Computed values

AgGa4AlSe8 (silver gallium aluminum selenide) (P-42m) / SevenNet-l3i5+D3(BJ) (machine-learned potential) / mean atomic volume: 24.2 Å³/atom
CsAuZnTe2 (cesium gold zinc telluride) (Cmme) / DFT-PBEsol / mean atomic volume: 33.3 Å³/atom
MoAl intermetallic (Cmcm) / DFT-PBEsol / mean atomic volume: 14.9 Å³/atom
W2Mo (Fmmm) / r2SCAN+SOC / mean atomic volume: 15.8 Å³/atom
cubic double perovskite Ba2ErTaO6 / DFT-PBEsol / mean atomic volume: 14.8 Å³/atom
ordered Cd0.2Mg0.2Zn0.6S0.4Te0.6 (Cm) / DFT (r2SCAN) / mean atomic volume: 26.7 Å³/atom
ordered ZnS0.4Se0.6 (R3m) / PET-OMat-S+D3(BJ) (machine-learned potential) / mean atomic volume: 21.4 Å³/atom
TiAlC2 (P4/mmm) / DFT (r2SCAN) / mean atomic volume: 10.0 Å³/atom
Ti4MoWC4 (Pm), +0.75% biaxial strain in the (001) plane / DFT-PBEsol / mean atomic volume: 11.5 Å³/atom
LiAs3 (lithium arsenide) (C2/m) / DFT-PBEsol / mean atomic volume: 18.8 Å³/atom
GeS2 (I-42d), +3% biaxial strain in the (001) plane / DFT (LDA) (remark: doubtful: it relaxed to a cell whose proportions differ from the given one's by over 8%) / mean atomic volume: 22.5 Å³/atom; vs expt.: unstrained GeS2 (I-42d): volume 22.88 Å³/atom (diffraction)
Fr2LuAgBr6 (Fm-3m), -0.75% uniaxial strain along [110] / DFT (r2SCAN) / mean atomic volume: 35.2 Å³/atom
Lu4O4HF3 (Pm) / DFT (r2SCAN) / mean atomic volume: 12.3 Å³/atom
Pt3Ag2Cu intermetallic (P-3m1) / DFT-PBEsol / mean atomic volume: 14.9 Å³/atom
Mg3PtAl3Si2 (P-62m) / DFT (LDA) / mean atomic volume: 16.8 Å³/atom
SrMgPdGe2 (strontium magnesium palladium germanide) (I-4m2) / hybrid DFT (HSE06) / mean atomic volume: 20.8 Å³/atom
ordered Sn0.2Ge0.7Si0.1 (Cm) / DFT-PBEsol / mean atomic volume: 24.7 Å³/atom
NaAlAsH (P63mc) / DFT-PBEsol / mean atomic volume: 18.5 Å³/atom
ordered Si0.125Ge0.875 (P-4m2), uniaxially strained by -2% along [110] / DFT (r2SCAN) / mean atomic volume: 22.2 Å³/atom
alpha-Ge3N4, uniaxially strained by -1.2% along [11-20] / MACE-MPA-0+D3(BJ) (machine-learned potential) / mean atomic volume: 12.5 Å³/atom
ordered In0.25Al0.75P0.75As0.25 (Amm2) / DFT-PBEsol / mean atomic volume: 22.2 Å³/atom
ZnTe (zinc telluride) / mBEEF / mean atomic volume: 29.2 Å³/atom; vs expt.: volume 28.08 Å³/atom (diffraction)
Ca2AgSn intermetallic (Fm-3m) / r2SCAN+SOC / mean atomic volume: 26.5 Å³/atom
SrMgS2O8 (P-3m1) / hybrid DFT (HSE06) / mean atomic volume: 13.2 Å³/atom